Simulation summary

We ran DFT (r2SCAN) on a vanadium-on-Ti substitution (site 1 of 2) in ordered Hf₀.₂₅Ti₀.₇₅O₂ (C222) (site fraction 1/9) and found that its computed widest gap near the Fermi level is 1.813 eV and its computed gap between filled and empty levels is 0.677 eV.
When an As-on-Se substitution in Janus SnSSe (P3m1) (with 16.7% arsenic) is calculated with hybrid DFT (HSE06), the computed widest gap near the Fermi level is 0.717 eV and the computed gap between filled and empty levels is 0.000 eV. Measurements on SnSSe (alloy, P-3m1) find a band gap of 1.59 eV (nanostructure, diffuse reflectance).
We ran PBEsol0 on a Zn-on-Cu substitution in delafossite LaCuO₂ (with 12.5% zinc) and found that its computed widest gap near the Fermi level is 2.893 eV, its computed gap between filled and empty levels is 0.889 eV, its net spin moment of the cell is 1 μB and its largest spin moment on one atom is 0.111 μB.
When a neutral H interstitial in 2H-tungsten diselenide (24-atom supercell at +0.8% (0001) epitaxial strain) is calculated with SCAN, the computed widest gap near the Fermi level is 0.659 eV and the computed gap between filled and empty levels is 0.000 eV. Experimentally, undoped WSe2 (2H, P63/mmc) has a band gap of 1.2 eV (bulk, indirect).
When rutile tin dioxide is calculated with PBE0@PBE, the computed widest gap near the Fermi level is 3.516 eV and the computed gap between filled and empty levels is 3.516 eV. In the lab, SnO2 (P42/mnm) shows a band gap of 3.6 eV (300 K, optical).
We ran DFT (PBEsol) on ordered Ge₀.₅Si₀.₅O₂ (I4₁md) and found that its computed widest gap near the Fermi level is 3.045 eV and its computed gap between filled and empty levels is 3.045 eV.
When an In-on-Si substitution in ordered MgGe₀.₅Si₀.₅O₃ (R3) (site fraction 1/4) is calculated with DFT (PBE), the computed widest gap near the Fermi level is 3.668 eV and the computed gap between filled and empty levels is 0.000 eV.
When a Pb-on-Na substitution in K₂NaCl₃ (P3̄m1) (site fraction 1/4) is calculated with revPBE, the computed widest gap near the Fermi level is 3.533 eV and the computed gap between filled and empty levels is 0.701 eV.
When B₂PN (P4̄m2) is calculated with GFN1-xTB (tight binding), the computed widest gap near the Fermi level is 2.771 eV and the computed gap between filled and empty levels is 2.771 eV.
We ran RPBE on a S-on-Br substitution in Tl₃ClBr₂ (P6̄m2) (site fraction 1/8) (remark: doubtful: the moment doesn't fit the electron count, so bands are partly filled on this k-mesh) and found that its computed widest gap near the Fermi level is 1.802 eV and its computed gap between filled and empty levels is 0.000 eV.
We ran PBE0@PBE on a P-on-As substitution in gallium arsenide (GaAs) (P3m1) (site fraction 1/18) and found that its computed widest gap near the Fermi level is 1.956 eV and its computed gap between filled and empty levels is 1.956 eV. When undoped GaAs (phase not stated) is measured, the band gap is 1.42 eV (crystalline material).
When CaSbAsO₆ (P312) is calculated with RPBE, the computed widest gap near the Fermi level is 3.276 eV and the computed gap between filled and empty levels is 3.276 eV.